Formula, Symmetry, System, Method, Remark, Result, lab value
Ga2IrO6, Pnnm, -, DFT-r2SCAN, -, magnetic moment 0.00 μB per atom, -
YCuI, P-3m1, -, r2SCAN+rVV10, -, formation energy -0.88 eV per atom, -
Al2Sr3O6, #148, -, DFT-r2SCAN, -, magnetic moment 0.00 μB per atom, -
corundum-type Rh2O3, -, -, DFT-r2SCAN, -, magnetic moment 0.00 μB per atom, -
MoP2, #36, -, DFT-r2SCAN, -, theoretical band gap 0.00 eV, "band gap 0 eV (orthorhombic Cmc21, metallic, no gap)"
matlockite-type BaClF, #129, -, DFT-r2SCAN, -, volume 23.4 Å³ per atom, volume 23.56 Å³/atom (diffraction)
AuKO2 (010) surface, #47, -, DFT-r2SCAN, may be polar, surface energy 1.03 J/m², -
chalcopyrite ZnSiP2 (101) surface, #122, -, DFT-r2SCAN, -, surface energy 1.08 J/m², -
Ca3SbN, #221, -, AFQMC on cohesion (with the RPA's size correction), -, cohesive energy by AFQMC 3.821 eV per atom; share of the cohesive energy that comes from correlation 43 %, -
SrTeO4, #60, -, DFT-r2SCAN, -, density 5.02 g/cm³; energy above competing phases -112 meV/atom; cohesive energy 4.53 eV/atom, -
Al2Ca3P4, #15, -, DFT-HSE06, -, theoretical band gap 1.93 eV, -
Ga6Mn5, #12, -, "PBEsol+DMFT at 600 K with a fixed double counting, paramagnetic", -, paramagnet's gap by DMFT 0.0 eV; largest instantaneous local moment along one axis by DMFT 3.32 μB; lasting local moment by DMFT 3.08 μB, -
TiSc2O5, #36, -, DFT-r2SCAN, -, bulk modulus 173 GPa, -
ErZnAsO, P4/nmm, (102) surface, DFT-r2SCAN, 4f levels left out, ionization energy 3.88 eV, -
Rh3LaB2, #191, -, DFT-r2SCAN, -, bulk modulus 210 GPa, -
Rb2AsS3, C2/m, -, r2SCAN+rVV10, -, formation energy -0.93 eV per atom, -
Mg2Al2Se4S, P-3m1, -, DFT-r2SCAN, -, formation energy -1.25 eV per atom, -
K2S3O6, Pnma, -, DFT-r2SCAN, -, volume 17.5 Å³ per atom, volume 17.43 Å³/atom (diffraction)
Zr2Ba3O7, #139, -, DFT-HSE06, -, volume 15.9 Å³ per atom, -
VAgI3, #148, -, DFT-r2SCAN, -, formation energy -0.62 eV per atom, -
IrLa2B10, #55, -, DFT-r2SCAN, -, volume 10.9 Å³ per atom, -
ordered HgSe0.75S0.25, #31, -, HSE06 with spin-orbit coupling, -, narrowing of HSE06's band gap by spin-orbit coupling 0.00 eV, -
gamma-Ti3O5, -, -, DFT-r2SCAN, -, largest atomic moment 0.51 μB; magnetisation 0.27 T; size of the spin polarisation at Fermi level 94 %; lead of parallel spins over the best other order 4 meV per magnetic atom, -
BaSiO3, #2, -, G0W0 from r2SCAN, -, "theoretical excess of the least direct gap over the band gap by G0W0, before the exciton 0.00 eV", -
rhombohedral Cr2S3, -, -, DFT-r2SCAN, the magnetic order is undecided, largest atomic moment 2.65 μB; magnetisation 0.00 T; lead of parallel spins over the best other order -19 meV per magnetic atom, "ordered moment 1.72 μB (β, for Cr, 4.2 K, Cr I site)"
In2Hg3Se6, #146, -, r2SCAN+rVV10, -, shear modulus 13 GPa; Young's modulus 34 GPa, -
In2TeS2, #109, -, r2SCAN+rVV10, -, volume 31.0 Å³ per atom, -
Pd3Cu5, Cmmm, -, "the RPA on a reaction (on r2SCAN's orbitals, with some energies from r2SCAN)", with the correction of another form of a product, energy given off on taking up solid S by the RPA 0.67 eV per S atom, -
Co3Y2P4, #64, "j: 0.4, double counting: fixed, bands: r2scan, kelvin: 600", r2SCAN+DMFT at 600 K with J = 0.4 eV and a fixed double counting, -, "magnetic ions' share of the states at the poorer edge of the gap by DMFT, taken as 0 if there is no gap or a wide band sets it 0.00 %", -
D8₈ Mn5Si3, -, -, DFT-r2SCAN, not an altermagnet, spin polarisation of a current along its best direction 0.00 %; largest altermagnetic splitting 0.00 eV; mean altermagnetic splitting 0.000 eV, -
Mg2Ga2Te5, P-3m1, -, r2SCAN+rVV10, -, shear modulus 18 GPa; Young's modulus 46 GPa, -
TaGa3Pb3Si2O14, #150, -, the RPA on formation and cohesion (on r2SCAN's orbitals), -, cohesive energy by the RPA 5.31 eV per atom; formation energy by the RPA -2.33 eV per atom, -